Simulation summary

We ran r2SCAN+rVV10 on Li2Mg(CO3)2 [R-3] and found that its formation energy is -2.13 eV per atom. When ThUO₂N₂ [R3̄m, no. 166] is calculated with r²SCAN, the formation energy is -2.76 eV per atom. We ran PBE on PrRuSi [P4/nmm, no. 129] and found that its bulk modulus is 77 GPa. When AcBC2N2 [R-3m] is calculated with r²SCAN, the volume is 13.4 Å³ per atom. When Zr₂SBr₂ [R3m, no. 160] is calculated with r2SCAN+rVV10, the formation energy is -1.68 eV per atom. We ran PBEsol+DMFT at 600 K on Mg3Mn4O8 [R-3m] (double counting: following, kelvin: 600) and found that its magnetic ions' share of the states at the poorer edge of the gap by DMFT, taken as 0 if there is no gap or a wide band sets it is 26 %. We ran r²SCAN on NaCuMn₃Se₄ [Pmm2, no. 25] and found that its formation energy is -0.87 eV per atom. We ran diffusion Monte Carlo on cohesion (with LDA's fixed nodes, against r2SCAN) on RbCaAsO₄ [Cmcm, no. 63] and found that its correction by diffusion Monte Carlo to the cohesive energy is 0.03 eV per atom. When NaC6 [P63/mmc] is calculated with r2SCAN+rVV10, the magnetic moment is 0.00 μB per atom. When defect chalcopyrite cadmium indium telluride is calculated with G0W0 with spin-orbit coupling, the computed band gap is 1.60 eV. Experiment gives CdIn2Te4 (I-4) a band gap of 1.15 eV (293 K, indirect, unpolarized, optical absorption). We ran r2SCAN+U+rVV10 on FeCl₂·2H₂O [Immm, no. 71] and found that its magnetic moment is 0.00 μB per atom. In the lab, FeH4(ClO)2 (C2/m) shows a saturation moment per atom of 0.4722 μB (in a saturating field, 4 K, static-field magnetization). We ran r2SCAN+rVV10 on Mg2MnC2 [P-3m1] and found that its largest atomic moment is 2.53 μB, its magnetisation is 0.40 T, its size of the spin polarisation at Fermi level is 6 % and its lead of parallel spins over the best other order is 17 meV per magnetic atom. We ran r²SCAN on NaTlBi₂ [P4/mmm, no. 123] and found that its formation energy is -0.19 eV per atom. When BaSrSnO₄ [P4/nmm, no. 129] is calculated with HSE06, the volume is 15.6 Å³ per atom. We ran r2SCAN+rVV10 on CsSmS₂ [R3̄m, no. 166] (remark: 4f levels left out) and found that its computed least direct gap is 2.84 eV. When a Zr₃Al(110) slab [Pm3̄m, no. 221] is calculated with r²SCAN, the surface energy is 1.97 J/m². We ran r2SCAN+U on CdFeF₆ [P3̄1c, no. 163] and found that its computed least direct gap is 0.33 eV. When MnNi₄In [F4̄3m, no. 216] (transition: Curie) is calculated with PBE linear response, Monte Carlo, the Curie temperature by linear response is 612 K. When Ca9FeO10 [R-3m] (double counting: following, kelvin: 600) is calculated with PBEsol+DMFT at 600 K, paramagnetic, the paramagnet's gap by DMFT is 2.9 eV, the paramagnet's largest lasting local moment along one axis by DMFT is 3.9 μB and the largest instantaneous local moment along one axis by DMFT is 3.90 μB. When Li₂NiMoO₄ [C2/c, no. 15] is calculated with r2SCAN+U, the largest atomic moment is 1.66 μB, the magnetisation is 0.00 T and the lead of parallel spins over the best other order is -53 meV per magnetic atom. We ran r2SCAN+rVV10 on calcite-type gallium borate and found that its volume is 8.5 Å³ per atom. In the lab, GaBO3 (R-3c) shows a volume of 8.53 Å³/atom (100 K, diffraction). We ran r²SCAN on K₂NaWF₆ [Fm3̄m, no. 225] and found that its density is 4.32 g/cm³ and its cohesive energy is 4.37 eV/atom. We ran r²SCAN on Hf₂SnO₆ [P2₁/c, no. 14] and found that its formation energy is -3.12 eV per atom. When TlLuS₂ [R3̄m, no. 166] is calculated with G₀W₀@r2SCAN (with r2SCAN's spin-orbit coupling added), the computed least direct gap by G0W0 with spin-orbit coupling is 3.43 eV and the computed excess of the least direct gap over the band gap by G0W0 with spin-orbit coupling is 1.49 eV.